- Pm₂O₃ (#164), neutral native O interstitial (Oᵢ), 30-atom simulation cell: RS-DDH (remark: 4f levels left out) computed maximum bandgap in the neighbourhood of the Fermi energy 5.643 eV, computed energy separation between the highest filled and lowest empty states 5.643 eV
- TiWO₅ (#25): HSE06 computed maximum bandgap in the neighbourhood of the Fermi energy 1.544 eV, computed energy separation between the highest filled and lowest empty states 1.544 eV
- AlPS4 (C2/m), neutral S vacancy (1-fold site), 48-atom cell: rVV10 computed maximum bandgap in the neighbourhood of the Fermi energy 1.536 eV, computed energy separation between the highest filled and lowest empty states 1.536 eV
- SrSc₂O₄ (#227): r2SCAN computed maximum bandgap in the neighbourhood of the Fermi energy 4.070 eV, computed energy separation between the highest filled and lowest empty states 4.070 eV
- TeAsI (#12): PBE0-1/3 computed maximum bandgap in the neighbourhood of the Fermi energy 2.177 eV, computed energy separation between the highest filled and lowest empty states 2.177 eV
- CdHg₄As₂I₄ (#4): r2SCAN computed maximum bandgap in the neighbourhood of the Fermi energy 1.131 eV, computed energy separation between the highest filled and lowest empty states 1.131 eV
- BeCdSe₂ (#33): HSE06 computed maximum bandgap in the neighbourhood of the Fermi energy 2.832 eV, computed energy separation between the highest filled and lowest empty states 2.832 eV
- Al₂Te₃ (#109): AM05 computed maximum bandgap in the neighbourhood of the Fermi energy 1.730 eV, computed energy separation between the highest filled and lowest empty states 1.730 eV [experimental value: Al2Te3 (phase not stated): band gap = 2.5 eV]
- Na₂ZrTeO₆ (#148), Ta replacing Zr (Ta_Zr), 1/4 substitution: HSE06 computed maximum bandgap in the neighbourhood of the Fermi energy 3.785 eV, computed energy separation between the highest filled and lowest empty states 0.000 eV
- ferroelectric LiTaO₃: r2SCAN0 computed maximum bandgap in the neighbourhood of the Fermi energy 6.452 eV, computed energy separation between the highest filled and lowest empty states 6.452 eV [experimental value: band gap = 4.7 eV]
- Cd3HgSe4 (Pmn21), S substituting for Se (site 1 of 3), 1 in 16: DD-r2SCANH+SOC computed maximum bandgap in the neighbourhood of the Fermi energy 1.260 eV, computed energy separation between the highest filled and lowest empty states 1.260 eV
- ordered SnS₀.₈Se₁.₂ (#156), In replacing Sn (In_Sn) (site 4 of 5), 1/15 substitution: LDA computed maximum bandgap in the neighbourhood of the Fermi energy 0.304 eV, computed energy separation between the highest filled and lowest empty states 0.000 eV [experimental value: undoped SnS0.8Se1.2 (alloy, P-3m1): optical gap = 1.53 eV (300 K, piezoreflectance)]
- wolframite-type GaTaO4 (P2/c), Lu substituting for Ta, 1 in 8: HSE06 computed maximum bandgap in the neighbourhood of the Fermi energy 3.153 eV, computed energy separation between the highest filled and lowest empty states 1.804 eV, maximum local spin moment 0.709 μ_B [experimental value: undoped GaTaO4 (P2/c): band gap = 4.61 eV (powder, diffuse reflectance)]
- Sc2Se3 (C2/c): HSE06 computed maximum bandgap in the neighbourhood of the Fermi energy 1.377 eV, computed energy separation between the highest filled and lowest empty states 1.377 eV [experimental value: Sc2Se3 (Fddd): band gap = 2.13 eV]
- La3CuGeS7 (P63), Bi substituting for S (site 2 of 3), 1 in 14: HSE06 (remark: doubtful: a hybrid seldom loses a moment, so this one has probably kept a false state from its start) computed maximum bandgap in the neighbourhood of the Fermi energy 1.441 eV, computed energy separation between the highest filled and lowest empty states 0.000 eV, net magnetic moment of the simulation cell (spin only) 0.000 μ_B, maximum local spin moment 0.000 μ_B [experimental value: undoped La3CuGeS7 (hexagonal, P63): band gap = 2.57 eV (approximate)]
- Gd₂SiO₅ (#14), Ga replacing Si (Ga_Si), 1/4 substitution: r2SCAN computed maximum bandgap in the neighbourhood of the Fermi energy 3.750 eV, computed energy separation between the highest filled and lowest empty states 0.768 eV [experimental value: undoped Gd2SiO5 (monoclinic, P21/c): band gap = 5.95 eV (single crystal)]